Formula  Space group  Case  experiment  Theory  Remark  Result
PtAu  R-3m  -  -  DFT (PBE)  -  C13 133.6 GPa; C33 243.4 GPa; C44 25.21 GPa
hexagonal chromium disilicide  -  -2.4% strain applied along the [0001] axis  unstrained CrSi2 (P6222): band gap 0.3 eV (300 K)  DFT (LDA)  -  calculated bandgap energy 0.29 eV
TaWMoC3  R3  -  -  DFT (PBEsol)  -  DOS within ~0.2 eV of EF 0.439 states/eV per atom; isotropically averaged Drude plasma energy 4.618 eV; basal-plane Drude plasma energy ħω_p 4.726 eV; Drude plasma energy ħω_p along the c axis 4.394 eV; directionally averaged resistivity–mean free path product 10.86 10⁻¹⁶ Ω m²; ρλ figure of merit for basal-plane transport 10.61 10⁻¹⁶ Ω m²
beta-moly disilicide  -  +1.6% strain applied along the [1-100] axis  -  DFT (PBEsol)  -  min. optical phonon freq. at Γ (imag. as negative) 192.1 cm⁻¹
Cd2PI  P3m1  +1% uniaxial strain along [11-20]  -  hybrid DFT (HSE06)  -  calculated direct band gap 0.717 eV
GaAl3P2As2  Pm  ε_biax = +1% in the (001) plane  -  DFT (PBE)  -  E(ε) − E(0) 2.081 meV per atom; direction-averaged in-plane stress σip (positive for tension) 1.531 GPa
Ba10InAl10Sn  Pmm2  -  -  DFT (PBEsol)  -  DOS within ~0.4 eV of EF 0.569 states/eV per atom
cubic Rb3Bi  Fm-3m  +0.75% strain applied along the [111] axis  -  HSEsol  -  calculated bandgap energy 0.47 eV
Pb3NbZr2O9  Cmmm  under 12 GPa  -  DFT (r2SCAN)  -  lattice parameter along the a axis 5.741 Å; b-axis length 17.16 Å; lattice parameter c 4.040 Å; mass density 8.687 g/cm3; mean nearest-neighbor separation 2.158 Å; mean bond length between the Nb site and its 6 nearest neighbours 1.985 Å
CaSrHf2O6  P4/mmm  -  -  DFT (PBE)  -  me* 0.49 m₀
RbBSe3  P21/c  -0.8% biaxial strain in the (100) plane  unstrained RbBSe3 (P21/c): volume 26.77 Å³/atom (diffraction)  DFT (r2SCAN)  -  volume per atom 27.4 Å³/atom
AlGaB2N4  Amm2  +1% uniaxial strain along [001]  -  DFT (PBEsol)  -  total (electronic + ionic) dielectric constant 10.4
AlWMo  Imm2  -  -  EAM (force field)  -  volume per atom 17.4 Å³/atom
ZrTaW2Si8  C222  -1% strain applied along the [100] axis  -  DFT (r2SCAN)  -  DOS within ~0.4 eV of EF 0.322 states/eV per atom
CdZnSSe  P3m1  ε_biax = +1.2% in the (0001) plane  -  SevenNet-0 (machine-learned potential)  -  volume per atom 25.2 Å³/atom
SnTeO4  Cmmm  -  -  DFT (PBEsol)  -  volume per atom 13.4 Å³/atom
AlNO4  P3_121  +3% shear deformation between [0001] and [1-100]  -  DFT (r2SCAN)  doubtful  directionally averaged hole effective mass (harmonic mean) 6.033 m₀
Sc3Zr2N3O4  Immm  -  -  DFT (PBEsol)  -  mass density 4.504 g/cm3; mean nearest-neighbor separation 2.039 Å; lattice parameter along the a axis 3.791 Å; b-axis length 4.231 Å; lattice parameter c 19.46 Å; mean bond length between the Zr site and its 6 nearest neighbours 2.085 Å
TaNbN2  Imm2  -  -  DFT (PBE)  -  me* 0.48 m₀
In2Ga2P3As  Pmm2  -  -  DFT (LDA)  -  me* 0.05 m₀
rutile TiO2  P42/mnm  -  C33 484 GPa (single crystal, 300 K), C44 125 GPa (rutile, single crystal, 293 K), Poisson's ratio 0.277 (rutile, single crystal, 298 K, Hill average from single-crystal constants, ultrasonic pulse)  BLYP  -  C33 447.5 GPa; C44 112.4 GPa; isotropic Poisson ratio (VRH) 0.272
W2Se3S  -  sheet, strained +2.4% along both in-plane axes  -  DFT (PBEsol)  -  directionally averaged hole effective mass (harmonic mean) 2.126 m₀
rock-salt neodymium monoselenide  -  -  volume 25.40 Å³/atom (diffraction)  DFT (PBE)  -  volume per atom 27.5 Å³/atom
Co3PdSiGe  Pm  -  -  DFT (PBE)  -  volume per atom 12.2 Å³/atom
Ga2AlP2As  P3m1  -  -  PET-OMAD-S (machine-learned potential)  -  volume per atom 21.0 Å³/atom
TlGaPAs  Pmm2  ε_biax = -0.75% in the (001) plane  -  MACE-MPA-0 (machine-learned potential)  -  volume per atom 25.5 Å³/atom
GeSc2Se2Te2  -  sheet, +0.5% biaxial strain in its plane  -  DFT (LDA)  -  DOS within ~0.2 eV of EF 0.290 states/eV per atom
TiW  Cmmm  -  -  DFT (PBEsol)  -  DOS within ~0.2 eV of EF 1.349 states/eV per atom; mean magnitude of the group velocity on the Fermi surface 4.147 10⁵ m/s
MnVAsSb  P3m1  -  -  DFT (PBEsol)  -  volume per atom 17.0 Å³/atom
Ge2Sc2S5  -  sheet  -  WC  -  valence band maximum below the vacuum level 6.07 eV
TlBr  -  sheet, +3.2% biaxial strain in its plane  -  DFT (PBE)  without LO-TO splitting  highest-frequency Γ mode without LO–TO splitting 114 cm⁻¹
YPb2TaO6  Amm2  -  -  PW91  doubtful  directionally averaged hole effective mass (harmonic mean) 0.905 m₀